cubic Ru$_4$Ac$_3$Ge$_{13}$(100) surface in Pm-3n, #223 by r2SCAN meta-GGA => E$_{surf}$ 0.94 J/m^2
cubic BeIr$_2$Fe(210) surface in Fm-3m, #225 by r2SCAN meta-GGA => work function 4.57 eV
monoclinic Ga$_3$InTe$_4$ in P2/m, #10 by r2SCAN+rVV10 => mean atomic volume 32.5 A^3/atom
orthorhombic TiGa$_{20}$Y$_{11}$O$_{48}$ in F222, #22 by DFT (PBEsol) => computed energy band gap 0.27 eV
hexagonal PtY in P6$_3$/mmc, #194 by r2SCAN meta-GGA => mean atomic volume 23.5 A^3/atom
rhombohedral Th$_2$GeC(10-17) surface in R-3m, #166 by r2SCAN+rVV10 => work function 3.14 eV
orthorhombic Si$_6$Se in Cmcm, #63 by r2SCAN meta-GGA => electronic contribution to the dielectric constant from r2SCAN 10.29
orthorhombic GaIn$_5$Pt$_3$Cs(001) surface in Pmmn, #59 by r2SCAN+rVV10 => work function 1.75 eV
orthorhombic ThSi in Cmcm, #63 by r2SCAN+rVV10 => mean atomic volume 23.9 A^3/atom [measured: ThSi (Pnma): volume 24.08 Å³/atom (diffraction)]
Y6In3O2 in I4/mmm by r2SCAN meta-GGA => surface energy of the most stable facet and termination 0.70 J/m^2, work function ϕ of the energetically favoured termination of the easiest-to-form crystal face 3.16 eV
monoclinic CaBiGeOHSe$_3$ in C2/m, #12 by r2SCAN+rVV10 => computed band gap E$_g$ of an isolated single layer 0.72 eV
monoclinic Ga$_4$NbZr(11-1) surface in C2/m, #12, sites: 2 by RPA, on RPBE's structures => adsorption energy of CO in the random phase approximation -1.31 eV
rhombohedral N$_3$H$_{12}$CsSn$_4$F$_{12}$ in R3, #146 by r2SCAN meta-GGA => formation energy -1.62 eV atom⁻¹
cubic Pt$_3$La in Pm-3m, #221 by r2SCAN meta-GGA => mean atomic volume 18.7 A^3/atom [measured: volume 16.91 Å³/atom (diffraction)]
trigonal Zr$_6$O in P-31m, #162 by r2SCAN meta-GGA => magnetic moment 0.00 μB/atom
trigonal Hg$_6$Zr$_{13}$N$_8$ in P-3m1, #164 by r2SCAN meta-GGA => magnetic moment 0.00 μB/atom